| compound | symmetry | case | functional | remark | result | lab value |
|---|---|---|---|---|---|---|
| Ir2B | P63/mmc | Ge as a dilute alloying solute | r²SCAN | - | E_sol(Ge) 1.09 eV; solution energy of Ge at the solubility limit 1.76 eV; lattice volume change per dissolved germanium atom 1.8 Å^3 | - |
| FeTiTaO6 | P42nm | - | r2SCAN+U | - | incompressibility 227 GPa | - |
| Sc2ZrCo | Pnma | - | r²SCAN | - | incompressibility 84 GPa | - |
| YCo9Si4 | I4/mcm | - | r2SCAN, from the Fermi surface | - | ⟨ħω_p⟩ 2.43 eV | - |
| LiCa2Si3 | Pnnm | - | r²SCAN | - | atomic volume 21.5 Å³/atom | volume 21.59 Å³/atom (diffraction) |
| LaNiGe2 | Cmcm | - | r²SCAN | - | ΔH_f -0.81 eV/atom | - |
| BaZnOSe | Cmcm | - | r²SCAN | - | ΔH_f -1.99 eV/atom | - |
| SrZrN2 | R-3m | - | r²SCAN | no self-trapped carrier was found | self-trapping energy E_ST of a hole 0.00 eV | - |
| Rb2PtTe2 | Immm | (011) surface | band alignment in G0W0 (on r2SCAN's bands) | - | G₀W₀ ionisation potential (IP) 4.20 eV; electron affinity from one-shot GW 2.10 eV | - |
| SrCaTbBiO6 | P-1 | - | r2SCAN+rVV10 | 4f moments left out | net magnetic moment μ 0.00 μB/atom | - |
| Cs3Bi2Br9 | P-3m1 | (0001) surface, against: water | band alignment in DD-RSH-CAM (as a correction to r2SCAN+rVV10) | the crystal distorts in a learned potential | DD-RSH-CAM driving force for photocatalytic hydrogen evolution at pH 7 1.03 eV; E(O₂/H₂O) − E_VBM at pH 7 from DD-RSH-CAM 1.79 eV; lower of the DD-RSH-CAM driving forces for HER and OER at pH 7 1.03 eV | - |
| Na6Zn4O6(O2) | P-1 | - | HSE06 | - | calculated smallest direct gap 3.39 eV | - |